Q: What does r2SCAN give for cubic AgBr3INa3 (Pm-3m)?
A: The volume is 27.4 Å³ per atom.

Q: What does PET-MAD-S 1.6 (machine-learned potential) give for rhombohedral potassium cadmium tin bromide K2CdSnBr6 (R3)?
A: The volume is 34.6 Å³ per atom.

Task: estimate the r2SCAN result for NbMoPt4 (Pmmm).
Answer: volume 15.5 Å³ per atom

Q: What does PET-MAD-S 1.6+D3(BJ) (machine-learned potential) give for monoclinic zinc thorium bromide ZnThBr6 (C2/m)?
A: The volume is 31.9 Å³ per atom.

Task: estimate the AM05 result for NaCd2AlS4 (I-42m).
Answer: volume 24.0 Å³ per atom

Q: What does r2SCAN give for tetragonal ordered Zn0.5Cd0.5Te (P-4m2)?
A: The volume is 31.8 Å³ per atom.

Task: estimate the PBEsol result for rhombohedral Cd4MgS2Se3 (R3m) ([0001] axis strained uniaxially by -1.5%).
Answer: volume 26.1 Å³ per atom

Q: What does r2SCAN-L give for trigonal vanadium niobium phosphide VNbP2 (P-3m1)?
A: The volume is 14.8 Å³ per atom.

Q: What does r2SCAN give for orthorhombic C2Ge2SnTi3 (Pmm2) (remark: doubtful: it relaxed to a cell whose proportions differ from the given one's by over 8%)?
A: The volume is 18.5 Å³ per atom.

Task: estimate the GFN1-xTB (tight binding) result for cubic gallium(III) nitride ((110) in-plane biaxial strain of +2.4%).
Answer: volume 13.3 Å³ per atom
In experiments on unstrained GaN (P63mc), the volume is 11.52 Å³/atom (diffraction).

Task: estimate the optB88-vdW result for Zn3PtSn8 (Pm-3m).
Answer: volume 25.2 Å³ per atom

Task: estimate the PBEsol result for rhombohedral indium sulfide In4S3 (R-3m).
Answer: volume 23.0 Å³ per atom